| formula | space group | experimental value | method | result |
|---|---|---|---|---|
| benitoite-type TiBaSi3O9 | - | refractive index 1.757 (at 589 nm, in the basal plane, visible-light mineral optics), refractive index 1.804 (benitoite, single crystal, at 589 nm, along c) | r2SCAN shifted to the HSE06 gap | refractive index perpendicular to the c axis at 589 nm 1.75; index of refraction for c-polarized light (589 nm) 1.77 |
| CsGd2Ag3Te5 | Cmcm | - | r2SCAN+rVV10 shifted to the HSE06 gap | a-axis refractive index at 589 nm 3.47; n (E ∥ b, λ = 589 nm) 3.43; index of refraction for c-polarized light (589 nm) 3.76 |
| GdUH2I4 | P-6m2 | - | r2SCAN+rVV10 shifted to the HSE06 gap | refractive index perpendicular to the c axis at 589 nm 2.92; index of refraction for c-polarized light (589 nm) 2.34 |
| GaAgNaCl5 | C2/c, monoclinic | - | r2SCAN+rVV10 shifted to the HSE06 gap | index of refraction for c-polarized light (589 nm) 1.71; n(589 nm) for E ⊥ bc 1.73; n (E ∥ b, λ = 589 nm) 1.77 |
| ReNa2KCs2O6 | C2/m, monoclinic | - | r2SCAN shifted to the HSE06 gap | index of refraction for c-polarized light (589 nm) 1.96; n(589 nm) for E ⊥ bc 1.98; n (E ∥ b, λ = 589 nm) 2.01 |
| MoO5Te | P2_1/c, monoclinic | - | r2SCAN+rVV10 shifted to the HSE06 gap | n (E ∥ b, λ = 589 nm) 2.20; index of refraction at 38° to the a-axis for a wavelength of 589 nm 2.35; index of refraction at 589 nm for light polarized 36° from the c-axis 2.53 |
| FeNi2GeO6 | P1, triclinic | - | r2SCAN+U shifted to the HSE06 gap | n(589 nm) at 57° from the b axis 2.37; index of refraction at 589 nm for light polarized 7° from the c-axis 3.10; index of refraction at 15° to the a-axis for a wavelength of 589 nm 3.49 |
| AgVWO6 | P-31c | - | r2SCAN shifted to the HSE06 gap | refractive index perpendicular to the c axis at 589 nm 3.81; index of refraction for c-polarized light (589 nm) 3.86 |
| manganese uranate | Imma, orthorhombic | - | r2SCAN+U shifted to the HSE06 gap | a-axis refractive index at 589 nm 2.55; n (E ∥ b, λ = 589 nm) 2.73; index of refraction for c-polarized light (589 nm) 2.86 |
| ScNi2Na3O6 | C2/m, monoclinic | - | r2SCAN+U shifted to the HSE06 gap | index of refraction at 589 nm for light polarized 13° from the c-axis 1.96; index of refraction at 33° to the a-axis for a wavelength of 589 nm 2.34; n (E ∥ b, λ = 589 nm) 2.59 |
| GaPb2LiCl6 | R3, rhombohedral | - | r2SCAN+rVV10 shifted to the HSE06 gap | refractive index perpendicular to the c axis at 589 nm 2.10; index of refraction for c-polarized light (589 nm) 2.08 |
| sodium orthoantimonate | P2/c, monoclinic | - | r2SCAN shifted to the HSE06 gap | a-axis refractive index at 589 nm 1.72; n (E ∥ b, λ = 589 nm) 1.76; refractive index along c* at a wavelength of 589 nm 1.78 |
| MgSr3SiN4 | Pnna, orthorhombic | - | r2SCAN shifted to the HSE06 gap | a-axis refractive index at 589 nm 2.31; n (E ∥ b, λ = 589 nm) 2.33; index of refraction for c-polarized light (589 nm) 2.30 |
| NpLi2K2S4 | C2/m, monoclinic | - | r2SCAN shifted to the HSE06 gap | index of refraction at 589 nm for light polarized 7° from the c-axis 2.03; principal refractive index at 589 nm (axis close to the bc-plane normal) 2.16; n (E ∥ b, λ = 589 nm) 2.26 |
| Li3Ru2O6 | C2/m | - | r2SCAN shifted to the HSE06 gap | index of refraction at 36° to the a-axis for a wavelength of 589 nm 0.14; refractive index approximately perpendicular to (001) at a wavelength of 589 nm 2.51; n(589 nm) at 36° from the b axis 3.89 |
| double perovskite Sc2MnNiO6 | - | - | r2SCAN+U shifted to the HSE06 gap | index of refraction at 589 nm for light polarized 11° from the c-axis 2.41; index of refraction at 23° to the a-axis for a wavelength of 589 nm 2.46; n (E ∥ b, λ = 589 nm) 2.50 |
| PtNiSr3O6 | R-3c, rhombohedral | - | r2SCAN+U shifted to the HSE06 gap | refractive index perpendicular to the c axis at 589 nm 2.07; index of refraction for c-polarized light (589 nm) 2.18 |
| C7H8AgN5O3 | P-1, triclinic | - | r2SCAN+rVV10 shifted to the HSE06 gap | index of refraction at 46° to the a-axis for a wavelength of 589 nm 1.65; n(589 nm) at 24° from the b axis 1.88; index of refraction at 589 nm for light polarized 38° from the c-axis 2.02 |
| Na4Pm3PuS8 | R-3m | - | r2SCAN shifted to the HSE06 gap | refractive index perpendicular to the c axis at 589 nm 2.35; index of refraction for c-polarized light (589 nm) 2.16 |
| MnAcCsSe3 | Cmcm, orthorhombic | - | r2SCAN+rVV10 shifted to the HSE06 gap | a-axis refractive index at 589 nm 2.31; n (E ∥ b, λ = 589 nm) 2.16; index of refraction for c-polarized light (589 nm) 2.33 |
| NpPb2CsO6 | R3, rhombohedral | - | r2SCAN shifted to the HSE06 gap+SOC | refractive index perpendicular to the c axis at 589 nm 2.46; index of refraction for c-polarized light (589 nm) 2.30 |
| La2O6Se | C2/c, monoclinic | - | r2SCAN shifted to the HSE06 gap | n(589 nm) for E ⊥ bc 1.94; index of refraction for c-polarized light (589 nm) 1.96; n (E ∥ b, λ = 589 nm) 1.97 |
| N3H13S2O8 | C2, monoclinic | N3H13S2O8 (letovicite, C2/c): refractive index 1.526 (single crystal, at 589 nm, single listed index) | r2SCAN+rVV10 shifted to the HSE06 gap | index of refraction at 589 nm for light polarized 22° from the c-axis 1.54; n (E ∥ b, λ = 589 nm) 1.54; index of refraction at 29° to the a-axis for a wavelength of 589 nm 1.55 |
| NiZnP2O7 | P2_1/c, monoclinic | - | r2SCAN+U shifted to the HSE06 gap | refractive index approximately perpendicular to (001) at a wavelength of 589 nm 1.70; index of refraction at 8° to the a-axis for a wavelength of 589 nm 1.72; n (E ∥ b, λ = 589 nm) 1.73 |